Simulation summary

When AuCd5 [P-62m] (on the lattice of AuAg5) is calculated with HSE06, the calculated VBM–CBM gap is 0.00 eV.

We ran SG4 on ScAu4 [I4/m, no. 87] and found that its calculated VBM–CBM gap is 0.00 eV.

We ran HSE06 on Fe3PbSn2 [P6/mmm] (remark: not the ground state) and found that its calculated VBM–CBM gap is 0.00 eV.

We ran HSE06 on Pd2B [P63/mmc, no. 194] and found that its calculated VBM–CBM gap is 0.00 eV.

We ran HSE06 on Cu2Al3 [P-3m1] (-1% uniaxial strain along [11-20]) and found that its calculated VBM–CBM gap is 0.00 eV.

We ran WC on Y2O2S [P63/mmc] and found that its calculated VBM–CBM gap is 2.71 eV. In experiments on Y2O2S (P-3m1), the band gap is 4.6 eV.

We ran HSE06 on BaAgZn2Ga [Imm2, no. 44] (under 1 GPa pressure) and found that its calculated VBM–CBM gap is 0.00 eV.

We ran LDA on V2CuC [R-3m, no. 166] (keeping the V2RhC lattice) and found that its calculated VBM–CBM gap is 0.00 eV.